Simulation summary

AlLaSn (P63/mmc)
functional: r²SCAN+SOC
volume: 27 Å³/atom

Mg2Cd3S4Se (Imm2, orthorhombic)
functional: DFT (PBEsol)
bulk modulus: 57 GPa

MgCdZn3Se5 (Imm2, orthorhombic)
functional: optPBE-vdW
volume: 26 Å³/atom

Si2CGe (P3m1, trigonal)
functional: MS1
density of states within about 0.4 eV of the Fermi level: 0.127 states/eV per atom

Sn2PbSi5 (P-42m, tetragonal)
functional: DFT (PBEsol)
bulk modulus: 64 GPa

AuGaS2 (Cc, monoclinic)
functional: PET-OMAD-S (machine-learned potential)
remark: without LO-TO splitting
highest zone-center phonon frequency: 393 cm-1

H3SBr (R3m, rhombohedral), +3% [1-100] uniaxial strain, lateral dimensions fixed
functional: PET-OMat-S+D3(BJ) (machine-learned potential)
remark: without LO-TO splitting
highest zone-center phonon frequency: 2115 cm-1

MgTi2B6 (P6/mmm, hexagonal)
functional: PET-MAD-S 1.6 (machine-learned potential)
volume: 9 Å³/atom

Ta2CoRu5 (I4/mmm, tetragonal)
functional: DFT (LDA)
computed band gap: 0.0 eV

Mn2FeSn3 (Cmmm)
functional: SevenNet-0 (machine-learned potential)
remark: without LO-TO splitting
highest zone-center phonon frequency: 226 cm-1

Y2NiZn (Amm2, orthorhombic)
functional: hybrid DFT (HSE06)
volume: 22 Å³/atom

ZrMn2O6 (P-31m, trigonal), pressure: 5 GPa
functional: DFT (PBEsol)
remark: not the ground state
net magnetic moment: 0.7 μB/atom

Mg2PtSn (P63/mmc, hexagonal)
functional: hybrid DFT (HSE06)
remark: without LO-TO splitting
highest zone-center phonon frequency: 305 cm-1

Ta2Ru3VN6 (P-6m2, hexagonal), constrained to the Ta2Nb3VN6 lattice
functional: HISS
density of states within about 0.4 eV of the Fermi level: 0.539 states/eV per atom

Co2ZnGe2 (P-3m1)
functional: SCAN
volume: 13 Å³/atom

Mg2As2S4BrCl (Cm, monoclinic), constrained to the Mg2Sb2S4BrCl lattice
functional: DFT (r2SCAN)
remark: without LO-TO splitting
highest zone-center phonon frequency: 387 cm-1

La2TaNb3Au4 (C222, orthorhombic)
functional: PET-OMat-S (machine-learned potential)
formation energy: -0.2 eV/atom

Au3BiSe4 (C2/m)
functional: PET-OMAD-S (machine-learned potential)
remark: without LO-TO splitting
highest zone-center phonon frequency: 213 cm-1

In3GaAlSb5 (Cm, monoclinic)
functional: hybrid DFT (HSE06)
formation energy: -0.2 eV/atom

ZrGaSe (P4/nmm, tetragonal)
functional: DFT (PBEsol)
resistivity times mean free path, ρλ (along c): 30.53 10⁻¹⁶ Ω m²

CsCl-type FeSi, +1% (110) biaxial strain
functional: DFT (LDA)
remark: without LO-TO splitting
highest zone-center phonon frequency: 345 cm-1
experiment: unstrained FeSi (cubic B20, P213): highest zone-centre phonon 454 cm⁻¹ (single crystal, 4 K, far-infrared reflectivity)

HfPtSe3Te (P3m1, trigonal)
functional: HSE06+D3(BJ)
density of states within about 0.2 eV of the Fermi level: 0.094 states/eV per atom

SrCaCu2Si2 (P4mm, tetragonal)
functional: DFT (PBEsol)
density of states within about 0.2 eV of the Fermi level: 0.482 states/eV per atom
shear modulus (Hill average): 34.08 GPa
Young's modulus (Hill average): 84.96 GPa
elastic constant C11: 134.5 GPa
elastic constant C12: 20.61 GPa
elastic constant C13: 40.76 GPa

ordered SiTe1.5S0.5 (C2, monoclinic)
functional: PET-OMAD-S (machine-learned potential)
remark: doubtful: it relaxed to a cell whose proportions differ from the given one's by over 8%
elastic Debye temperature: 176.5 K

Mg2LaAg (F-43m, cubic)
functional: hybrid DFT (HSE06)
density of states within about 0.2 eV of the Fermi level: 0.382 states/eV per atom
mean Fermi velocity: 4.186 10⁵ m/s

Hf4CuGaC2 (P-6m2, hexagonal)
functional: DFT (PBEsol)
bulk modulus: 151 GPa

HgMg2ZnSeTe3 (Amm2, orthorhombic)
functional: DFT (r2SCAN)
lowest optical phonon at the zone centre (negative if imaginary): 20.49 cm⁻¹

CdZn3O4 (R3m)
functional: DFT (PBEsol)
bulk modulus: 130 GPa

LiCu2Si (Fm-3m, cubic), pressure: 10 GPa
functional: DFT (PBEsol)
lattice constant a: 5.552 Å
density: 6.291 g/cm³
mean distance to the nearest neighbour: 2.404 Å
shortest distance from Li to its first shell of neighbours: 2.404 Å
longest distance from Li to its first shell of neighbours: 2.404 Å
change in volume: -6.941 %
experiment: LiCu2Si (Fm-3m) at ambient pressure: a = 5.776 Å (diffraction)

LuGaAl2Se6 (R3m, rhombohedral)
functional: DFT (PBEsol)
formation energy: -1.0 eV/atom

Ba2ZnNAs (P21/m, monoclinic)
functional: DFT (PBEsol)
remark: doubtful
mean electron effective mass: 0.63 m_e

CoZnSi (P21/m, monoclinic)
functional: DFT (PBEsol)
lowest optical phonon at the zone centre (negative if imaginary): 110.4 cm⁻¹